Formula & Space group & Case & Functional & Remark & Magnetic moment [μB/atom] & lab value \\
\hline
NbVF6 & I4/mmm & - & BEEF-vdW & - & 0.00 & - \\
RuNi₃ & Pm3̄m, cubic & on the lattice of RuPd3 & OFR2 & - & 1.19 & - \\
Hf2CrPt & P4/mmm & - & vdW-DF-C09 & - & 0.12 & - \\
TiPdNi₂Ge₂ & P4mm, tetragonal & - & HISS & - & 0.39 & - \\
Pt₃Mn₄ & R3, rhombohedral & - & HSE06 hybrid DFT & not the ground state & 2.59 & - \\
GdAu₆Si₂ & P4/mmm, tetragonal & - & PBEsol+SOC & - & 0.77 & - \\
Ta₄ZrFe₅ & P4/mmm, tetragonal & at 6 GPa & optB88-vdW & - & 0.36 & - \\
NbCo₂ & P6₃/mmc, hexagonal & -3% biaxial strain in the (10-10) plane & GGA-PBEsol & - & 0.26 & - \\
TaMn₂In & P4/mmm, tetragonal & spins alternating (110) planes & GGA-PBEsol & - & 0.00 & - \\
Fe₂InN & P6₃/mmc, hexagonal & - & GGA-PBEsol & - & 0.42 & - \\
FeNi₉Cu₂ & P4/mmm, tetragonal & +2.4% uniaxial strain along [001] & LAK & - & 0.76 & - \\
Sr₃MnN₃ & P6₃/m, hexagonal & spins ferromagnetic & vdW-DF-cx & - & 0.17 & - \\
Rb₂MnI₆ & Fm3̄m, cubic & on the lattice of K2MnI6 & vdW-DF2 & - & 0.35 & - \\
U₄Te₃O₄ & I4/mmm, tetragonal & - & r2SCAN meta-GGA & - & 0.91 & - \\
MnV5Cr2 & I4/mmm & on the lattice of TiV5Cr2 & r2SCAN meta-GGA & doubtful & 0.08 & - \\
FePt₃Zn₂ & P4/mmm, tetragonal & - & DFT-LDA & - & 0.58 & - \\
Pd₃Co & P6₃/mmc, hexagonal & +0.75% biaxial strain in the (0001) plane & GGA-PBEsol & - & 0.78 & unstrained Pd3Co (alloy, Fm-3m): saturation moment per atom = 0.85 μB (magnetic induction) \\
double perovskite Ba₂LuRuO₆ & - & started as R-3 & HSE12 & not the ground state & 0.30 & - \\
Mn₃Ir₄Ga & Pmmm, orthorhombic & -2.4% biaxial strain in the (001) plane, other dimensions held & HSE06 hybrid DFT & - & 1.41 & - \\
Lu₄Sc₂IrO₁₂ & P1, triclinic & - & HSE12s & - & 0.16 & - \\
Co₃NiAl₂ & Cm, monoclinic & - & OFR2 & - & 0.61 & - \\
Pt₄Mn₃Fe & I4/mmm, tetragonal & - & AM05 & not the ground state & 1.90 & - \\
UMn₂Ge₂ & I4/mmm, tetragonal & - & HISS & - & 2.25 & net moment = 1.2 μB/atom (roughly, at a low temperature, by pulsed-field magnetisation, on a single crystal) \\
Cs2LiCrBr6 & P-3m1 & spins parallel & LDA+U & - & 0.30 & - \\